optB88-vdW run on WMoS4 in P-6m2 finished: cell volume per atom = 18 Å^3/atom
GGA-PBEsol run on cubic barium zirconate in Pm-3m, cubic finished: cell volume per atom = 15 Å^3/atom; vs measured: volume 14.73 Å³/atom (diffraction)
DFT-LDA run on Bi4SSeTe4 in C2/m, at 6 GPa finished: cell volume per atom = 28 Å^3/atom
GGA-PBEsol run on Zn2SrSb2 in P-3m1, trigonal finished: cell volume per atom = 27 Å^3/atom; vs measured: volume 27.06 Å³/atom (diffraction)